Simulation summary

1. Bi2Te2Se, two-dimensional (2D) nanosheet, +2% biaxial strain in its plane: PBE (remark: doubtful) electron affinity 5.1 eV
2. In2PSb (P-4m2): PBE lowest optical phonon at the zone centre (negative if imaginary) 48.90 cm⁻¹
3. AlB7N8 (Fmm2), at 0.5 GPa: PBE+D3(BJ) volume 9 Å³/atom
4. PIrO3 (P4mm), at 5 GPa: CHGNet 0.3.0 (machine-learned potential) volume 12 Å³/atom
5. BiGaCu6 (P-6m2), +1% biaxial strain in the (0001) plane: PBE density of states within about 0.2 eV of the Fermi level 0.305 states/eV per atom, mean in-plane stress, positive in tension 0.971 GPa
6. Zr4CAs4 (I4/mmm): PBEsol volume 26 Å³/atom
7. hexagonal GaTe: rev-vdW-DF2 bulk modulus 24 GPa; vs experiment: GaTe (C2/m): bulk modulus = 36.1 GPa (high-pressure diffraction)
8. SiGe (R-3m): PBEsol lowest optical phonon at the zone centre (negative if imaginary) 72.58 cm⁻¹
9. anti-K2NiF4-type Sr4Sb2O: PBEsol mean electron mass 0.20 m_e
10. Li5SbO5 (C2/m), +3% uniaxial strain along [001]: PBEsol lattice constant a 9.685 Å, lattice constant b 4.019 Å, lattice constant c 5.980 Å, density 3.593 g/cm³, mean distance to the nearest neighbour 1.989 Å, shortest distance from Li to its first shell of neighbours 1.971 Å; vs experiment: Li5SbO5 (C2/m): a = 9.724, b = 3.984, c = 5.792 Å (powder neutron diffraction, on the paper's own axes)
11. Ga3InSe3S (P3m1): PBE+D3(BJ) energy of formation -0.5 eV/atom
12. ZnNiMn2 (P4/mmm): PBEsol volume 12 Å³/atom
13. GaIn2BSb4 (R3m): PET-OMat-S (machine-learned potential) lowest optical phonon at the zone centre (negative if imaginary) 31.40 cm⁻¹
14. AlGa4P5 (I-4): PBEsol hole mass (harmonic mean over directions) 0.229 m_e
15. Al3NPSb (Cm), +0.5% uniaxial strain along [100]: r²SCAN computed band gap 0.0 eV
16. AlB4N5 (Cm), at 12 GPa: HSE06@PBE computed smallest direct gap 3.878 eV
17. γ-Si3N4 (Fd-3m): PBEsol energy relative to the I-43d structure -5.77 meV/atom
18. BaAlSiH (P3m1), -1.6% biaxial strain in the (0001) plane: PBEsol lattice constant a 4.231 Å, lattice constant c 5.141 Å, density 4.030 g/cm³, mean distance to the nearest neighbour 2.123 Å, shortest distance from H to its first shell of neighbours 1.746 Å, longest distance from H to its first shell of neighbours 1.746 Å; vs experiment: unstrained BaAlSiH (P3m1): a = 4.309 Å (powder)
19. In2AsP (P21/m): PBE+D3(BJ) (remark: doubtful: it includes the strain energy of another functional's geometry) energy of formation -0.1 eV/atom
20. Ge2Si (C2/m): PBEsol transverse speed of sound in a polycrystal 3.501 km/s, elastic Debye temperature 411.9 K
21. cubic perovskite NbKO3, -2.4% uniaxial strain along [111]: PBE (remark: doubtful: the result may have an error that comes from the set-up or the analysis) mean electron mass 0.39 m_e
22. AlZn (Fd-3m): rSCAN computed band gap 0.0 eV
23. MoSnCdO6 (P312): PET-MAD-S 1.6 (machine-learned potential) volume 13 Å³/atom
24. MgSrOS (R3m), at 12 GPa: PBEsol computed band gap 2.4 eV
25. Sn2LaKO6 (P4/mmm), -3% uniaxial strain along [001]: SevenNet-l3i5+D3(BJ) (machine-learned potential) energy relative to the unstrained cell 10.69 meV/atom, uniaxial stress, positive in tension -8.818 GPa
26. Nb3HfSi4 (Pmmm): PET-OMAD-S (machine-learned potential) bulk modulus 156 GPa
27. Al3Sn3Zr2 (P-4m2): PBE density 6.208 g/cm³, mean distance to the nearest neighbour 3.039 Å, lattice constant a 4.306 Å, lattice constant c 8.937 Å, mean distance from the Sn site to its 12 nearest neighbours 3.098 Å
28. Bi3InTe3 (R3m), +3% biaxial strain in the (0001) plane, other dimensions held: optB88-vdW computed band gap 0.0 eV
29. ZrSn2GeS4Se4 (C2): SCAN mean electron mass 0.79 m_e
30. GaSiGe2 (P2): r²SCAN density of states within about 0.2 eV of the Fermi level 0.329 states/eV per atom, mean Fermi velocity 11.26 10⁵ m/s
31. GaInSe2, two-dimensional (2D) nanosheet: LDA lowest optical phonon at the zone centre (negative if imaginary) 44.93 cm⁻¹
32. AlInO3 (R-3c): PBEsol (remark: doubtful) hole mass (harmonic mean over directions) 1.738 m_e